Calculated properties

Crystal & Symmetry & Theory & Result & expt. \\
\hline
tetragonal YCuAs2(103) surface & P4/nmm, #129 & r²SCAN & γ_surf 0.99 J/m^2 & - \\
orthorhombic Sc4AsSe2 & Cmcm, #63 & r2SCAN, from the optical spectrum & free-carrier plasma frequency ω_p 2.13 eV & - \\
orthorhombic Ca4Ni3In16 & Pmm2, #25 & r²SCAN & formation energy per atom -0.36 eV per atom & - \\
beta-Si3N4 & - & Meep, on r2SCAN with the gap of HSE06 & extinction ratio of the wire grid at 193 nm 0.7 dB; 193 nm transmittance as a wire-grid polarizer 94 % & - \\
triclinic Bi4Ta2O11 & P-1, #2 & r2SCANh & magnetization M 0.00 Bohr magnetons per atom & - \\
rhombohedral LaIr3 & R-3m, #166 & r²SCAN & hyperbolic window width ΔE 0.00 eV; C* 4; L* colour parameter 83; colour coordinate a* 1; b* 4; minimum plasma energy over polarizations 2.89 eV & - \\
tetragonal CoSn2(112) surface & I4/mcm, #140 & r²SCAN & γ_surf 0.71 J/m^2 & - \\
orthorhombic SmI3·9H2O & Pmmn, #59 & HSE06+D3 & volume 12.8 Å3/atom & volume = 13.13 Å³/atom (diffraction) \\
rhombohedral Cu2Cr3TiSe8 & R-3m, #166 & r²SCAN & hyperbolic window width ΔE 0.00 eV; C* 3; L* colour parameter 68; colour coordinate a* -1; b* 3; minimum plasma energy over polarizations 1.99 eV & - \\
cubic BiRhS(100) surface & P2_13, #198 & r2SCAN+rVV10 & IP 4.69 eV & - \\
tetragonal MgCdSn2P4 & I-4, #82 & PBEsol, with HSE06's band energies & weighted hole mobility μ(m*_DOS/m_e)^(3/2) 90 cm2/V·s; basal-plane hole mobility (tetragonal, trigonal or hexagonal crystal) 150 cm2/V·s & - \\
orthorhombic CaGa2O4(010) surface & Pna2_1, #33 & r²SCAN & γ_surf 1.10 J/m^2 & - \\